First-principles data

| Crystal | Space group | Case | Method | Result | lab value |
|---|---|---|---|---|---|
| NaLaTc2O6 | Pmn21 | - | r2SCAN | formation energy -2.3 eV per atom | - |
| BaPt | Fm-3m | treated as non-magnetic | r²SCAN+rVV10 | V/N 32 Å³/atom | BaPt (P63/mmc): volume = 30.01 Å³/atom (293 K, diffraction) |
| NiSnSe | Pca21 | - | PBE | V/N 19 Å³/atom | - |
| α-NaOH | Cmcm | compare: structure | PBEsol | volume V from the PBE functional revised for solids (PBEsol) 10.41 Å³/atom; E_f (PBEsol) -1.356 eV per atom | formation enthalpy = -425.8 kJ/mol (powder, 298.15 K, solution calorimetry in water); NaOH (P21/m): volume = 10.98 Å³/atom (diffraction) |